Computed values

We ran PET-OMAD-S (machine-learned potential) on ZrTa3Sn2 (space group Fmm2) and found that its G_VRH is 58.54 GPa, its Young's modulus (Voigt–Reuss–Hill average) is 155.3 GPa, its Poisson's ratio (Voigt–Reuss–Hill average) is 0.327, its longitudinal sound velocity vl (polycrystalline) is 4.325 km/s, its polycrystalline shear wave velocity is 2.194 km/s and its Debye temperature from elastic constants is 270.5 K.
When Mg2Y2MnS6 (space group C2/m) is calculated with MACE-MPA-0 (machine-learned potential), the G_VRH is 31.26 GPa, the Young's modulus (Voigt–Reuss–Hill average) is 78.35 GPa, the Poisson's ratio (Voigt–Reuss–Hill average) is 0.253, the longitudinal sound velocity vl (polycrystalline) is 5.311 km/s, the polycrystalline shear wave velocity is 3.053 km/s and the Debye temperature from elastic constants is 364.1 K.
In experiments on GaSb (F-43m), the shear modulus is 34 GPa (polycrystal, 298 K), the Young's modulus is 76 GPa (sphalerite), the C11 is 88.3 GPa (zincblende, 300 K), the C12 is 40.4 GPa (single crystal, 298 K, adiabatic), the C44 is 43.2 GPa (300 K) and the Poisson's ratio is 0.3 (sphalerite). When zinc-blende GaSb (space group F-43m) is calculated with LDA, the G_VRH is 32.69 GPa, the Young's modulus (Voigt–Reuss–Hill average) is 82.02 GPa, the elastic modulus C11 is 86.53 GPa, the elastic modulus C12 is 40.25 GPa, the elastic modulus C44 is 41.20 GPa and the Poisson's ratio (Voigt–Reuss–Hill average) is 0.255.
When Sr4CaCu (space group P4/mmm) is calculated with HSE06, the G_VRH is 4.18 GPa, the Young's modulus (Voigt–Reuss–Hill average) is 11.44 GPa, the elastic modulus C11 is 31.80 GPa, the elastic modulus C12 is 2.22 GPa, the elastic modulus C13 is 11.42 GPa and the elastic modulus C33 is 18.07 GPa.
When Tl2SCl4Br2 (space group I4/mmm) is calculated with r2SCAN, the G_VRH is 9.72 GPa, the Young's modulus (Voigt–Reuss–Hill average) is 25.02 GPa, the elastic modulus C11 is 33.71 GPa, the elastic modulus C12 is 9.93 GPa and the elastic modulus C13 is 14.95 GPa.
When TiMo3W2PtCu (space group Pm) is calculated with PET-OMat-S (machine-learned potential), the G_VRH is 71.50 GPa, the Young's modulus (Voigt–Reuss–Hill average) is 193.7 GPa, the Poisson's ratio (Voigt–Reuss–Hill average) is 0.354, the longitudinal sound velocity vl (polycrystalline) is 4.949 km/s, the polycrystalline shear wave velocity is 2.350 km/s and the Debye temperature from elastic constants is 316.2 K.
We ran SevenNet-l3i5 (machine-learned potential) on NdGa2Sb (space group P4/mmm) and found that its G_VRH is 16.67 GPa, its Young's modulus (Voigt–Reuss–Hill average) is 45.34 GPa, its elastic modulus C11 is 73.45 GPa, its elastic modulus C12 is 50.73 GPa, its elastic modulus C13 is 43.53 GPa and its elastic modulus C33 is 66.42 GPa.
We ran PET-OMAD-S (machine-learned potential) on CaMg2S3 (space group C2/c) and found that its G_VRH is 45.66 GPa, its Young's modulus (Voigt–Reuss–Hill average) is 112.1 GPa, its highest Gamma-point phonon wavenumber of the calculated cell is 324.4 cm-1, its total energy with respect to the Immm-ordered phase is -1.169 meV/atom, its Poisson's ratio (Voigt–Reuss–Hill average) is 0.227 and its longitudinal sound velocity vl (polycrystalline) is 6.939 km/s.
When AlB2N2P (space group P3m1) is calculated with PET-MAD-S 1.6 (machine-learned potential), the G_VRH is 139.9 GPa, the Young's modulus (Voigt–Reuss–Hill average) is 344.2 GPa, the elastic modulus C11 is 376.3 GPa, the elastic modulus C12 is 153.2 GPa, the elastic modulus C13 is 74.23 GPa and the elastic modulus C33 is 565.0 GPa.
When Al3Ga2P2As3 (space group Cm) is calculated with GFN1-xTB (tight binding), the G_VRH is 33.06 GPa, the Young's modulus (Voigt–Reuss–Hill average) is 84.87 GPa, the Poisson's ratio (Voigt–Reuss–Hill average) is 0.283, the HV (empirical estimate) is 4.992 GPa, the longitudinal sound velocity vl (polycrystalline) is 5.366 km/s and the polycrystalline shear wave velocity is 2.950 km/s.
We ran r2SCAN on In2Al3AsSb4 (space group R3m) and found that its G_VRH is 29.27 GPa, its Young's modulus (Voigt–Reuss–Hill average) is 74.19 GPa, its elastic modulus C11 is 97.35 GPa, its elastic modulus C12 is 33.36 GPa and its elastic modulus C13 is 27.99 GPa.
We ran PET-MAD-S 1.6 (machine-learned potential) on Na2AgTlF6 (space group R3) and found that its G_VRH is 12.87 GPa, its Young's modulus (Voigt–Reuss–Hill average) is 35.00 GPa, its elastic modulus C11 is 70.11 GPa, its elastic modulus C12 is 43.58 GPa, its elastic modulus C13 is 31.94 GPa and its elastic modulus C33 is 42.06 GPa.
We ran PET-OMAD-S (machine-learned potential) on MgNbCu4 (space group F-43m) and found that its G_VRH is 57.09 GPa, its Young's modulus (Voigt–Reuss–Hill average) is 149.1 GPa, its elastic modulus C11 is 181.0 GPa, its elastic modulus C12 is 101.6 GPa, its elastic modulus C44 is 72.88 GPa and its Poisson's ratio (Voigt–Reuss–Hill average) is 0.306.
When Al7PSb6 (space group I-4m2) is calculated with PET-MAD-S 1.6+D3(BJ) (machine-learned potential), the G_VRH is 30.23 GPa, the Young's modulus (Voigt–Reuss–Hill average) is 76.75 GPa, the elastic modulus C11 is 100.3 GPa, the elastic modulus C12 is 23.15 GPa, the elastic modulus C13 is 42.28 GPa and the elastic modulus C33 is 83.26 GPa.
We ran r2SCAN on Zn2Hg2STe3 (space group P3m1) and found that its G_VRH is 16.92 GPa, its Young's modulus (Voigt–Reuss–Hill average) is 45.40 GPa, its elastic modulus C11 is 70.59 GPa, its elastic modulus C12 is 37.39 GPa, its elastic modulus C13 is 30.05 GPa and its elastic modulus C33 is 94.90 GPa.
We ran MACE-MPA-0 (machine-learned potential) on Ru2CuAl6 (space group C2/m) (C2/m order) and found that its G_VRH is 37.97 GPa, its Young's modulus (Voigt–Reuss–Hill average) is 102.0 GPa, its highest Gamma-point phonon wavenumber of the calculated cell is 320.8 cm-1, its total energy with respect to the Immm-ordered phase is 5.248 meV/atom, its Poisson's ratio (Voigt–Reuss–Hill average) is 0.343 and its longitudinal sound velocity vl (polycrystalline) is 5.803 km/s.